Computed values

[HSE] In5P2As3 (space group R3m, no. 160): calculated bandgap energy = 0.5 eV; vs expt.: In5P2As3 (alloy, F-43m): band gap = 0.79 eV (film, 77 K, photoluminescence)
[GGA-PBEsol] PtS (space group P42/mmc), +3% biaxial strain in the (100) plane: calculated bandgap energy = 0.0 eV; vs expt.: unstrained PtS (P42/mmc): band gap = 0.64 eV (thermal gap)
[PBE+D3] BaPI (space group Cc, no. 9), +2.4% isotropic strain within the (010) plane (remark: doubtful: the k-points may have missed a band edge, or a crossing of bands): calculated bandgap energy = 0.3 eV
[GGA-PBE] BaCaTi2O6 (space group P4mm), +2% uniaxial strain along [110], other dimensions held: calculated bandgap energy = 1.6 eV
[LAK] ZrSi7C5Ge3 (space group Pm, no. 6): calculated bandgap energy = 0.0 eV
[HSE06@PBE] wurtz-stannite AgCd2GaS4: calculated bandgap energy = 2.2 eV; vs expt.: optical gap = 2.15 eV (orthorhombic, 300 K)
[GW (G₀W₀@LDA)] MoWS4 (space group P-6m2, no. 187): calculated bandgap energy = 1.2 eV; vs expt.: MoWS4 (alloy, P63/mmc): band gap = 1.4 eV (photoluminescence at ambient conditions)
[HSE06@PBE] Mg2HfZrO6 (space group Fm-3m, no. 225): calculated bandgap energy = 2.2 eV
[WC] RbOs2O6 beta-pyrochlore, -1.5% isotropic strain within the (001) plane: calculated bandgap energy = 0.0 eV; vs expt.: unstrained RbOs2O6 (Fd-3m): band gap = 0 eV (a metal, no gap)
[LDA] AgAl (space group P63/mmc, no. 194): calculated bandgap energy = 0.0 eV
[HSE] antiferrodistortive SrTiO3: calculated bandgap energy = 3.4 eV; vs expt.: band gap = 3.22 eV (perovskite, single crystal, 8 K, photoluminescence)
[HSE] zincblende CdTe: calculated bandgap energy = 1.2 eV; vs expt.: band gap = 1.45 eV (298 K)
[GGA-PBEsol] As2GaN3 (space group Pm, no. 6): calculated bandgap energy = 0.0 eV
[HSE03] Bi2Te3 (space group R-3m, no. 166), +1% isotropic strain within the (0001) plane: calculated bandgap energy = 0.4 eV; vs expt.: unstrained Bi2Te3 (R-3m): band gap = 0.15 eV (300 K)
[GW (G₀W₀@PBEsol)] Zr2HfTiO8 (space group P1, no. 1), +1% isotropic strain within the (100) plane: calculated bandgap energy = 4.7 eV
[HSEsol] MoW3Te8, sheet: calculated bandgap energy = 1.6 eV